With HSE06, we obtain for ordered Mg0.5Zn0.5S0.75Te0.25 (Amm2, no. 38) (1 GPa) a lattice parameter along the a axis of 4.006 Å, a cell length b of 8.105 Å, a c of 11.44 Å, a density of 3.606 g cm⁻³, a mean nearest-neighbor separation of 2.422 Å and a min. S–1NN distance of 2.373 Å.
Calculations on AlGaSc4N6 (Amm2, no. 38) (at the lattice parameters of Sc4InAlN6) with TM yield a theoretical band gap of 0.72 eV.
Calculations on Rb2TeCl2Br4 (I4/m, no. 87) with PBEsol (remark: without LO-TO splitting) yield a highest-frequency Γ mode without LO–TO splitting of 255 cm⁻¹.
Calculations on CdSnSe2 (Pmmn, no. 59) with optPBE-vdW yield an optical absorption threshold at 10 per micron of 1.341 eV, a reflectance at 589 nm of 49.01 %, an index of refraction at 589 nm of 4.180, an index of refraction at 193 nm of 1.270 and a k (193 nm) of 1.655.
With PBEsol, we obtain for white tin (elemental tin) (+2.4% biaxial strain parallel to (100), zero out-of-plane strain) a λep of 0.993 and a 300 K electron mean free path of 6.923 nm. In experiments on unstrained Sn (I41/amd), the electron–phonon coupling constant is 0.6 (by McMillan's formula, inverted McMillan formula from Tc and the Debye temperature).
Calculations on Mn2PdNiLa2Ge4 (C222, no. 21) with HSE06 (remark: doubtful) yield a highest zone-center phonon frequency of the computed cell of 252.7 cm⁻¹ and an excess enthalpy over a mechanical mixture of I-4m2 LaPdMnGe2 and I-4m2 LaNiMnGe2 of -1.689 meV atom⁻¹.
Calculations on Lu2C3N6 (R32, no. 155) with HISS yield a theoretical minimum direct band gap of 5.613 eV.
With r2SCAN, we obtain for GaZr2C (R3m, no. 160) a density of 6.437 g cm⁻³, a mean nearest-neighbor separation of 2.468 Å, a lattice parameter along the a axis of 3.317 Å, a c of 21.46 Å and a Zr-site bond length averaged over the 3 nearest neighbours of 2.296 Å.
With LDA, we obtain for In3AlSb2As2 (R3m) (-2.4% biaxial strain in the (0001) plane) a DOS near EF (about ±0.2 eV) of 0.043 states/eV per atom.
With PBEsol, we obtain for RhLiCs2F6 (P-3m1, no. 164) an elastic stiffness constant C33 of 62.88 GPa, an elastic stiffness constant C44 of 3.89 GPa, a Poisson's ratio (Voigt–Reuss–Hill average) of 0.337, a longitudinal sound velocity vl (polycrystalline) of 2.804 km/s, a polycrystalline transverse sound velocity of 1.390 km/s and a Debye temperature from elastic constants of 180.6 K.
With r2SCAN, we obtain for AgPt4Cd3 (I4/mmm, no. 139) a frequency of the lowest Γ-point optical mode (negative values denote imaginary frequencies) of 69.18 cm⁻¹.
With r²SCAN+D3(BJ), we obtain for AsSeCl (P3m1) (remark: without LO-TO splitting) a highest-frequency Γ mode without LO–TO splitting of 281 cm⁻¹.
With SevenNet-l3i5 (machine-learned potential), we obtain for Tl2CaCl4 (C2/m, no. 12) a frequency of the lowest Γ-point optical mode (negative values denote imaginary frequencies) of 20.13 cm⁻¹.
Calculations on V2B3 (Cmcm, no. 63) (under biaxial strain of +1% in the (001) plane) with MACE-MPA-0 (machine-learned potential) (remark: without LO-TO splitting) yield a highest-frequency Γ mode without LO–TO splitting of 910 cm⁻¹.
With r2SCAN, we obtain for NiSi (Pmmn) a DOS near EF (about ±0.2 eV) of 0.214 states/eV per atom, a mean Fermi velocity ⟨vF⟩ of 4.637 10⁵ m/s, a direction-averaged Drude plasma frequency of 3.820 eV and a direction-averaged resistivity scaling figure of merit (ρ0λ) of 19.86 10⁻¹⁶ Ω m². Experiment gives NiSi (Pnma) a plasma energy of 3.8 eV (Drude fit to optical constants).
With PBEsol, we obtain for yttrium disilicide (YSi2) (P6/mmm, no. 191) (+1.2% [0001]/[1-100] shear strain) a DOS near EF (about ±0.2 eV) of 0.578 states/eV per atom, a mean Fermi velocity ⟨vF⟩ of 6.967 10⁵ m/s, a strain energy per atom of 0.396 meV atom⁻¹ and a stress in shear of 0.596 GPa.
With PET-MAD-S 1.6 (machine-learned potential), we obtain for titanium(II) sulfide (TiS) (P63/mmc, no. 194) (uniaxial strain ε = -3.6% along [1-100]) a V/N of 14.6 Å^3/atom. Experimentally, unstrained TiS (P63/mmc) has a volume of 15.18 Å³/atom (diffraction).
With r2SCAN, we obtain for ordered In0.25Ga0.25Al0.5N (R3m, no. 160) (under biaxial strain of -1.2% in the (0001) plane) a relative change in the (0001) interplanar spacing of 0.521 %.
Calculations on Sc2YN3 (Cmcm) with HISS+SOC yield an effective mass of electrons of 0.28 mₑ.
Calculations on Sn3Ge2Si3 (P3m1) (at 2 GPa) with HSE06 yield a theoretical band gap of 0.00 eV.
Calculations on Ru3Zr2Hf (P4/mmm, no. 123) with LDA yield a DOS near EF (about ±0.2 eV) of 0.308 states/eV per atom.
Calculations on SnCu4Au (F-43m, no. 216) with PET-MAD-S 1.6 (machine-learned potential) yield a V/N of 14.2 Å^3/atom.
Calculations on K2CaTe2 (Ibam) with PBEsol+D3(BJ) yield a theoretical minimum direct band gap of 2.387 eV.
Calculations on CuK2As (Cmcm, no. 63) with r2SCAN yield a highest zone-center phonon frequency of the computed cell of 278.7 cm⁻¹.
With HSE06, we obtain for Ga7P2As4Sb (R3m) (on the lattice of In7P2As4Sb) a theoretical band gap of 0.00 eV.
Calculations on Pb2CdS2Se (Cm) (+2% biaxial strain in the (001) plane) with r2SCAN yield a lattice parameter along the a axis of 18.08 Å, a cell length b of 4.342 Å, a c of 4.341 Å, a density of 6.755 g cm⁻³, a mean nearest-neighbor separation of 2.681 Å and a min. Pb–1NN distance of 2.754 Å.
Calculations on Au3Zn2Al (Cmmm) with TASK yield a DOS near EF (about ±0.2 eV) of 0.214 states/eV per atom.
With r2SCAN, we obtain for Lu2Zr2Ag (I4/mmm) a density of 8.960 g cm⁻³, a mean nearest-neighbor separation of 3.118 Å, a lattice parameter along the a axis of 3.320 Å, a c of 21.54 Å and a Lu-site bond length averaged over the 12 nearest neighbours of 3.230 Å.
Calculations on Al2GaSb3 (R3) with PBEsol yield a V/N of 28.9 Å^3/atom.
Calculations on TaSi3Ge4 (R3m, no. 160) with PET-OMAD-S (machine-learned potential) yield a frequency of the lowest Γ-point optical mode (negative values denote imaginary frequencies) of 39.70 cm⁻¹.
With r2SCAN, we obtain for wurtzite BP (P63mc) (remark: doubtful) a direction-averaged n(0) of 2.946. Measurements on BP (F-43m) find a refractive index of 3.25 (at 589 nm).
Calculations on Co5Mg (P-62m, no. 189) with HSE06 (remark: doubtful) yield a V/N of 12.8 Å^3/atom.